First-principles data

[r²SCAN] Ba17CdCr12S36 (P1, no. 1): formation energy from the elements = -1.73 eV per atom
[HSE06] Sr8Pd23MoO32 (I-4m2, no. 119): formation energy from the elements = -1.21 eV per atom
[r²SCAN+rVV10] K4SiSe4 (P42/nmc): formation energy from the elements = -1.25 eV per atom
[r²SCAN] Ti2VC3 (Immm, no. 71): formation energy from the elements = -0.83 eV per atom
[r²SCAN+rVV10] trizinc diantimonide (P42/nmc, no. 137): formation energy from the elements = 0.00 eV per atom [measured: Zn3Sb2 (phase not stated): formation enthalpy = -30.5 kJ/mol (298 K)]
[r²SCAN] ordered Cd0.2Zn0.8O (Cc, no. 9): formation energy from the elements = -1.53 eV per atom
[PBEsol] Ti3Si (Cmcm, no. 63): formation energy from the elements = -0.49 eV per atom
[r²SCAN] HfZr4N5 (R-3m): formation energy from the elements = -1.95 eV per atom
[r²SCAN0] SrMgZr7O16 (P1, no. 1): formation energy from the elements = -3.66 eV per atom
[r²SCAN+rVV10] orthorhombic dicalcium silicide: formation energy from the elements = -0.56 eV per atom [measured: formation enthalpy = -168 kJ/mol (powder, 298 K, Knudsen effusion mass spectrometry and microbalance)]
[r²SCAN] FeCu (P4/mmm): formation energy from the elements = 0.13 eV per atom [measured: FeCu (alloy, Fm-3m): formation enthalpy = 25.99 kJ/mol, or 0.1347 eV/atom (DSC heat of decomposition into Fe and Cu)]
[HSE06+D3] Hg3CdS4 (I-42m): formation energy from the elements = -0.37 eV per atom
[r²SCAN+U] MgMnGeO4 (P4122, no. 91): formation energy from the elements = -2.34 eV per atom
[r²SCAN] scandium digermanate (P-1, no. 2): formation energy from the elements = -2.72 eV per atom
[r²SCAN] Sc3IrC4 (C2/m): formation energy from the elements = -0.63 eV per atom
[r²SCAN] La2Zn5Sn (Cmcm, no. 63): formation energy from the elements = -0.52 eV per atom
[r²SCAN] A15 Nb3Bi: formation energy from the elements = -0.05 eV per atom
[r²SCAN] ThCo2Sn2 (P4/nmm, no. 129): formation energy from the elements = -0.26 eV per atom
[r²SCAN+D4] rhombohedral diarsenic tritelluride: formation energy from the elements = 0.02 eV per atom [measured: As2Te3 (C2/m): formation enthalpy = -9 kcal/mol, or -0.078 eV/atom (298 K)]
[r²SCAN] Cs3Eu4YbMo8O32 (P1): formation energy from the elements = -2.56 eV per atom
[r²SCAN+rVV10] ordered CaTe0.75S0.25 (P4/mmm, no. 123): formation energy from the elements = -2.00 eV per atom
[r²SCAN] Fe8Co (I4/mmm, no. 139): formation energy from the elements = -0.06 eV per atom
[HSE06] YAG (Y3Al5O12) (Ia-3d): formation energy from the elements = -3.42 eV per atom [measured: formation enthalpy = -7177 kJ/mol (298 K, calorimetry)]
[r²SCAN] Hf2MoIr (Fm-3m, no. 225): formation energy from the elements = -0.64 eV per atom
[r²SCAN] C15b Laves phase CaMgNi4: formation energy from the elements = -0.14 eV per atom
[r²SCAN+rVV10] NbNi2Se3 (P21/m): formation energy from the elements = -0.63 eV per atom
[r²SCAN] Ra4Ge2O (P21/m, no. 11): formation energy from the elements = -1.01 eV per atom
[r²SCAN] CrHf14ZrO32 (P1, no. 1): formation energy from the elements = -3.67 eV per atom
[r²SCAN] Y4IrGa12 (Im-3m, no. 229): formation energy from the elements = -0.65 eV per atom
[r²SCAN] celestine (strontium sulphate) (Pnma, no. 62): formation energy from the elements = -2.42 eV per atom [measured: formation enthalpy = -1444.7 kJ/mol (298 K)]
[r²SCAN+rVV10] HgInAlTe4 (I-4, no. 82): formation energy from the elements = -0.42 eV per atom
[PBE0] Ba15CaO4F24 (Cm, no. 8): formation energy from the elements = -3.78 eV per atom